Computed values

wurtzite indium monoarsenide (+1% biaxial strain in the (11-20) plane) was studied in PET-OMat-S (machine-learned potential), where its E(ε) − E(0) equals 1.808 meV per atom and its average in-plane stress (tensile positive) equals 0.947 GPa. Within PBE+D3(BJ), 2H-vanadium(IV) sulfide (on the lattice of TaS2) is found to have an average nearest-neighbor distance of 2.393 angstrom and a mean distance between the vanadium site and the 6 closest atoms of 2.393 angstrom. Within r2SCAN meta-GGA, tetragonal PbSnF$_{2}$I$_{2}$ in P4mm is found to have an average nearest-neighbor distance of 2.798 angstrom, a lattice parameter a of 4.174 angstrom and a mean distance between the iodine site and the 13 closest atoms of 3.782 angstrom. Within DFT-LDA, CoPSe3 in R-3 is found to have a V/N of 18.8 Å³ per atom. orthorhombic tantalum(V) oxide in Cmmm was studied in DFT (PBE), where its directional harmonic mean hole mass ⟨1/m$_{h}$*⟩⁻¹ equals 2.232 m_0. T′-lanthanum copper oxide was studied in LAK (remark: doubtful), where its density of electronic states g(E) within roughly 0.2 eV on either side of the Fermi level equals 0.104 states/eV per atom. Within SevenNet-0 (machine-learned potential), orthorhombic Cd$_{2}$SSe in Pmc2$_{1}$ is found to have a V/N of 28.0 Å³ per atom. Within WC, B20 CoSi in P213 is found to have a formation enthalpy of -0.67 eV per atom. In the lab, it shows a formation enthalpy of -24 kcal/mol (FeSi type). Within r2SCAN+D4, Mg3Zn2CdS3Se3 in P31m (+2.4% uniaxial strain along [0001]) is found to have a lowest q = 0 optical phonon frequency ν$_{opt}$ (minus sign if imaginary) of 65.66 1/cm, a mean clamped-ion dielectric constant of 4.927 and a directionally averaged long-wavelength refractive index of 2.220. Within SCAN, cubic elemental iron in Fm$\bar{3}$m is found to have a bulk elastic modulus of 352 GPa. As measured, Fe (Im-3m) has a bulk modulus of 160 GPa (approximate value). Within DFT (PBEsol), monoclinic LiFeS$_{2}$ in C2/m is found to have a formation enthalpy of -0.80 eV per atom. Within DFT (PBEsol), fluorite cadmium difluoride (-4.5% uniaxial strain along [110]) is found to have a ρ of 6.411 g/cc, an average nearest-neighbor distance of 2.290 angstrom, a shortest F nearest-neighbour distance of 2.290 angstrom, a maximum first-shell bond length around fluorine of 2.375 angstrom and an avg. transverse strain ε$_{T}$ of 1.912 %. When unstrained CdF2 (Fm-3m) is measured, the density is 6.39 g/cm³. orthorhombic zirconium titanate in Cmmm (+1.5% shear strain between [100] and [010]) was studied in DFT (PBEsol), where its computed VBM–CBM gap equals 2.13 eV. Experiment gives unstrained ZrTiO4 (alloy, Pbcn) a band gap of 3.65 eV (diffuse reflectance at room temperature). cubic lanthanum aluminum oxide in Pm$\bar{3}$m (+2.25% shear strain between [110] and [001]) was studied in optB88-vdW, where its computed smallest direct gap equals 3.445 eV. Measurements on unstrained LaAlO3 (perovskite, R-3c) find a band gap of 5.6 eV. tetragonal AgCuZn$_{2}$ in P4/mmm (+4.5% uniaxial strain along [110], other dimensions held) was studied in DFT (PBE), where its computed VBM–CBM gap equals 0.00 eV. hexagonal HfVN$_{2}$ in P$\bar{6}$m2 was studied in r2SCAN meta-GGA, where its V/N equals 10.1 Å³ per atom. Within GW (G₀W₀@PBE), trigonal PbSi$_{2}$C$_{3}$ in P3m1 (at 6 GPa) is found to have a computed smallest direct gap of 2.176 eV. A two-dimensional structure of HfNbS$_{4}$ was studied in WC, where its vacuum work function equals 5.52 eV. Within rev-vdW-DF2, monoclinic Re$_{2}$WMoTe$_{8}$ in Pm (remark: doubtful: it includes the strain energy of another functional's geometry) is found to have a formation enthalpy of -0.05 eV per atom. Within DFT-LDA, orthorhombic Y$_{2}$ScNb in Pmm2 is found to have a V/N of 23.7 Å³ per atom. Within TPSS, tetragonal RuAl$_{2}$ in I4/mmm (at 15 GPa) (remark: without LO-TO splitting) is found to have a top zone-centre optical mode of 489 1/cm. orthorhombic MnFe$_{2}$ in Fmmm was studied in SevenNet-0 (machine-learned potential) (remark: doubtful: it relaxed to a cell whose proportions differ from the given one's by over 8%), where its V/N equals 11.1 Å³ per atom. Within DFT (PBE), hexagonal TiWN$_{2}$ in P$\bar{6}$m2 (+2% biaxial strain in the (0001) plane) (remark: doubtful: the average over energy may be far from the value at the Fermi level itself, and can even change the other way) is found to have a density of electronic states g(E) within roughly 0.2 eV on either side of the Fermi level of 0.460 states/eV per atom. Within SCAN, hexagonal LiIr in P$\bar{6}$m2 (remark: doubtful) is found to have a density of electronic states g(E) within roughly 0.2 eV on either side of the Fermi level of 0.503 states/eV per atom. rhombohedral RuFe in R$\bar{3}$m was studied in r2SCAN meta-GGA (remark: not the ground state; doubtful: it includes the strain energy of another functional's geometry), where its energy per atom referenced to the Cmmm structure equals 43.92 meV per atom. tetragonal MgCu$_{2}$GeTe$_{4}$ in I$\bar{4}$ was studied in PET-OMat-S (machine-learned potential), where its V/N equals 29.2 Å³ per atom. Li2BiAsF12 in P-1 (+1.6% biaxial strain in the (001) plane, other dimensions held) was studied in B3LYP, where its computed VBM–CBM gap equals 4.96 eV. Within MACE-MPA-0 (machine-learned potential), cubic YZr$_{3}$ in Pm$\bar{3}$m is found to have a longitudinal sound speed in the polycrystalline material of 4.412 km/s, a S-wave velocity of the polycrystalline material of 2.314 km/s and an elastic-constant Debye temperature T$_{D}$ of 263.3 K. Within MACE-MPA-0 (machine-learned potential), rhombohedral PbCaTi$_{2}$O$_{6}$ in R3m is found to have a V/N of 12.5 Å³ per atom. La2TiScO6 in P4/mmm was studied in DFT (PBE), where its ρ equals 5.974 g/cc, its average nearest-neighbor distance equals 2.157 angstrom, its lattice parameter a equals 4.019 angstrom, its unit cell dimension c equals 8.029 angstrom and its mean distance between the scandium site and the 6 closest atoms equals 2.028 angstrom. Within RPBE, BePb3S3Se in R3m is found to have a V/N of 31.0 Å³ per atom. monoclinic GaAlN$_{2}$ in Cm (+1% uniaxial strain along [010]) was studied in HSE06@PBE, where its computed smallest direct gap equals 4.272 eV.